compound; symmetry; system; theory; remark; result; lab value
Bi2Se2Te; -; ultrathin sheet, -1% in-plane biaxial strain; GGA-PBE; -; lowest optical phonon at the zone centre (negative if imaginary) 38.93 cm⁻¹; -
CuSbCl2I2; P3m1; -; PBE+D3(BJ); doubtful; shortest distance from Cu to its first shell of neighbours 2.697 Å; -
Ag3CuCl4; P-43m; -; optB88-vdW; without LO-TO splitting; highest zone-center phonon frequency 225 cm-1; -
orthorhombic tridymite (silicon dioxide); C2221; uniaxially strained by +4.5% along [010], zero transverse strain; GGA-PBEsol; without LO-TO splitting; highest zone-center phonon frequency 1226 cm-1; unstrained SiO2 (P42/mnm): highest zone-centre phonon 966.2 cm⁻¹ (Raman)
Bi2Te; P4/nmm; -; LDA; doubtful: it includes the strain energy of another functional's geometry; formation energy 0.1 eV/atom; -
CdGePAs; R3m; -; optB88-vdW; -; volume 26 Å³/atom; -
Ti2PbBaO6; P4mm; at the lattice parameters of SrPbTi2O6; GW (G0W0 from PBE); -; calculated smallest direct gap 3.433 eV; -
InAc3; P63/mmc; -; GGA-PBEsol; -; volume 36 Å³/atom; -
Sn2Ge5Si; P3m1; +1.12% [11-20]/[1-100] shear strain; GGA-PBE; -; "energy relative to the unstrained cell 0.297 meV/atom; shear stress 0.375 GPa"; -
HfAl2SnO6; R3; -; MACE-MPA-0 (machine-learned potential); -; lowest optical phonon at the zone centre (negative if imaginary) 102.6 cm⁻¹; -
CuAu-ordered GaAlN2; P-4m2; -1% biaxial strain in the (110) plane; GGA-PBE; -; strain normal to the (110) plane 1.016 %; -
CrB-type SrSi; Cmcm; +1.2% biaxial strain in the (100) plane; LDA (VWN); -; calculated band gap 0.0 eV; -
MnSe; R-3m; +2% biaxial strain in the (0001) plane, other dimensions held; vdW-DF; -; calculated band gap 0.9 eV; unstrained MnSe (NaCl type, Fm-3m): band gap 2.5 eV
AlBP2; P1; P1 order; PBE+D3; -; formation energy -0.3 eV/atom; -
Tl2SbBr; P-6m2; -; LDA; -; formation energy -0.3 eV/atom; -
Ti2PbSrO6; P4/mmm; -2.4% (001) biaxial strain; GGA-PBE; -; volume 12 Å³/atom; -
SnSi3Ge4; R3m; -; GGA-PBE; -; "lattice constant a 4.062 Å; lattice constant c 39.95 Å; density 4.307 g/cm³; mean distance to the nearest neighbour 2.447 Å; shortest distance from Sn to its first shell of neighbours 2.575 Å; longest distance from Sn to its first shell of neighbours 2.677 Å"; -
CuPt; I41/amd; -; GGA-PBE; -; formation energy -0.1 eV/atom; -
wurtzite cadmium(II) selenide; P63mc; -1.6% (11-20) biaxial strain; PET-OMAD-S (machine-learned potential); -; lowest optical phonon at the zone centre (negative if imaginary) 30.31 cm⁻¹; -
V5B2Si; I4/mcm; +2% (001) biaxial strain; LDA; -; volume 11 Å³/atom; unstrained V5B2Si (I4/mcm): volume 11.38 Å³/atom (diffraction)
Ni3In; Cmmm; at the lattice parameters of PdNi3; revTPSS; -; "density of states within about 0.2 eV of the Fermi level 0.932 states/eV per atom; spin polarisation near the Fermi level -33.38 %; largest spin moment on one atom 0.332 μB"; -
Ga4AlP2Bi3; R3m; -; PET-OMat-S (machine-learned potential); -; bulk modulus 44 GPa; -
Ta2SrBaO6; Amm2; +0.8% [100] uniaxial strain; GGA-PBE; -; volume 14 Å³/atom; -
lithium bromide (LiBr); Pm-3m; -; GGA-PBEsol; -; energy relative to the rocksalt structure 260.2 meV/atom; -
V2NbTiTa2C4; Pm; -; GGA-PBE; -; mean distance from the Ti site to its 3 nearest neighbours 2.102 Å; -
AlGa2P2As; Imm2; -; GGA-PBE; -; calculated smallest direct gap 1.495 eV; -
ZnK4P2; R-3m; +3% [0001]/[1-100] shear strain; GGA-PBE; -; mean electron effective mass 0.27 m_e; -
ZnCuO2; P3m1; -; GGA-PBEsol; -; formation energy -0.9 eV/atom; -
AuCuO4; Amm2; -; MACE-MPA-0 (machine-learned potential); doubtful: it relaxed to a cell whose proportions differ from the given one's by over 8%; formation energy 0.0 eV/atom; -
Janus SnSSe; P3m1; at 1 GPa; PBE+D3(BJ); -; volume 23 Å³/atom; -
AlScIn2O6; I4/m; P = 4 GPa; GGA-PBE; -; calculated band gap 0.6 eV; -
NbZrN2; P-6m2; -0.5% (0001) biaxial strain; GGA-PBEsol; -; "density of states within about 0.2 eV of the Fermi level 0.359 states/eV per atom; mean Fermi velocity 4.412 10⁵ m/s; energy relative to the unstrained cell 1.157 meV/atom; mean in-plane stress, positive in tension -3.256 GPa"; -